| Compound | Space group | Case | Theory | Remark | ω_max(Γ) [1/cm] | measured |
|---|---|---|---|---|---|---|
| MgSiO3 | Ibam | +3.38% shear strain between [001] and [010] | PET-OMat-S (machine-learned potential) | without LO-TO splitting | 1086 | unstrained MgSiO3 (R-3): highest zone-centre phonon = 802 cm⁻¹ (powder, 293 K, Raman spectroscopy) |
| Fe7Ga | Fm-3m, #225 | - | PBEsol | doubtful: the cell isn't fully relaxed; without LO-TO splitting | 353 | - |
| Rh2In2Sn | P-3m1, #164 | +3% biaxial (0001) strain at constant perpendicular cell length | SevenNet-l3i5 (machine-learned potential) | without LO-TO splitting | 156 | - |
| TaNiSi | F-43m, #216 | (001) in-plane biaxial strain of +1% | HSE06 | without LO-TO splitting | 319 | - |